First-principles data

Task: estimate the LDA result for an isolated sheet of 2H-MoTe$_{2}$ (3-layer) (remark: doubtful).
Answer: direction-averaged hole mass m$_{h}$ (harmonic mean) 1.932 m₀

Task: estimate the LDA result for MgSn$_{2}$PbO$_{4}$ (magnesium tin lead oxide) (space group I4mm) (remark: doubtful).
Answer: direction-averaged hole mass m$_{h}$ (harmonic mean) 1.506 m₀ and maximum phonon frequency at Γ (simulation cell) 567.7 cm^-1

Q: What does GGA-PBEsol give for Bi2Cl5F (space group I4/mmm)?
A: The CBM effective mass is 0.16 m₀.

Q: What does CHGNet 0.3.0+D3(BJ) (machine-learned potential) give for WMo$_{2}$S$_{6}$ (tungsten molybdenum sulfide) (space group Cm)?
A: The average volume per atom is 17.4 A^3/atom.

Q: What does GGA-PBEsol give for CrWMoO$_{9}$ (chromium tungsten molybdenum oxide) (space group P2/m)?
A: The density is 4.634 g/cm³, the mean nearest-neighbour distance is 1.846 Å, the cell parameter a is 7.174 Å, the b is 3.753 Å, the lattice parameter c is 7.191 Å and the angle between the a and c axes of the conventional cell is 118.3 degrees.

Task: estimate the GGA-PBEsol result for Te substituting for P in filled skutterudite LaOs4P12 (space group Im-3) (1 in 24).
Answer: substitution energy 1.07 eV

Q: What does GGA-PBE give for the (101) surface of ZnIn2 (space group I4/mcm) (4.4 Å film)?
A: The mean nearest-neighbour distance is 2.828 Å, the distance between the top and bottom atomic planes of the slab is 3.243 Å and the min. internuclear distance is 2.673 Å.

Q: What does RPBE give for B1 PbSe(110) (13.2 Å thick)?
A: The IP is 4.59 eV.

Q: What does HSE06@PBE give for β-InGaO$_{3}$(100) (19.4 Å thick)?
A: The electron affinity is 4.83 eV.

Q: What does GGA-PBE give for a substitutional Al impurity (site 2 of 4) in type-VIII clathrate Si (1-in-46 replacement)?
A: The cell parameter a is 10.12 Å, the doped-site bond distance d$_{avg}$, averaged over the 4 nearest neighbours is 2.474 Å and the lattice volume change on a per-atom basis is 0.657 %.

Task: estimate the HSE06@PBE result for an isolated sheet of ordered In$_{0.75}$Ga$_{0.25}$Te$_{0.25}$Se$_{0.75}$ (space group Cm) (1L).
Answer: calculated smallest direct gap 1.986 eV

Q: What does PBE+D3(BJ) give for an isolated sheet of 4H-SnS$_{2}$ (space group P6$_{3}$mc) (4-layer) (remark: doubtful)?
A: The electron affinity is 5.34 eV.
Experimentally, SnS2 (P-3m1) has an electron affinity of 4.2 eV.

Task: estimate the GGA-PBEsol result for TiC (titanium carbide) (space group P6$_{3}$/mmc).
Answer: density of states within about 0.2 eV of the Fermi energy 0.121 states/eV per atom

Task: estimate the r2SCAN+D4 result for substitutional Se on the I site (site 1 of 2) in 4H-CdI$_{2}$ (space group P6$_{3}$mc) (1-in-16 replacement).
Answer: highest spin moment of any atom 0.285 μB

Q: What does PET-OMAD-S (machine-learned potential) give for the (001) surface of Ru (space group Fm-3m) (20.7 Å film)?
A: The specific surface energy is 3.26 J/m^2.

Q: What does Stillinger-Weber (force field) give for CdHg4Se4Te (space group Imm2)?
A: The compression modulus is 49 GPa.

Task: estimate the SCAN result for the (100) face of RbKS$_{3}$ (rubidium potassium sulfide) (space group Cmc2$_{1}$) (11.0 Å thick).
Answer: IP 4.83 eV

Task: estimate the GGA-PBEsol result for the (001) face of NbH (niobium hydride) (space group I4/mmm) (7.9 Å thick).
Answer: distance between the top and bottom atomic planes of the slab 6.102 Å and min. internuclear distance 1.869 Å

Q: What does MS2 give for substitutional Mg on the Ti site in Ti-Ta-Mo compound TiTaMo$_{6}$ (space group P4/mmm) (1-in-4 replacement)?
A: The density of states within about 0.4 eV of the Fermi energy is 0.703 states/eV per atom.

Q: What does PBE+D3(BJ) give for substitutional Mg on the In site (next to 1 P and 3 Sb) in In$_{3}$PSb$_{2}$ (space group P3m1) (1-in-12 replacement) (remark: doubtful: the cell isn't fully relaxed)?
A: The density of states within about 0.4 eV of the Fermi energy is 0.151 states/eV per atom.

Q: What does GGA-PBE give for stishovite (SiO$_{2}$) (space group P4$_{2}$/mnm)?
A: The average volume per atom is 8.0 A^3/atom.
In experiments on it, the volume is 7.77 Å³/atom (diffraction).

Task: estimate the GGA-PBE result for the Ru-Fe-Ni compound RuFe$_{2}$Ni (space group P4/mmm).
Answer: frequency of the lowest Γ-point optical mode (negative values denote imaginary frequencies) 142.1 cm^-1

Task: estimate the GGA-PBE result for 3R-CuRhO$_{2}$(10$\bar{1}$0) (3.6 Å thick).
Answer: specific surface energy 0.99 J/m^2

Q: What does LDA give for CrGeTe$_{2}$ (space group Pnnm)?
A: The density of states within about 0.2 eV of the Fermi energy is 0.264 states/eV per atom, the spin polarization around the Fermi energy is 97.93 % and the highest spin moment of any atom is 3.785 μB.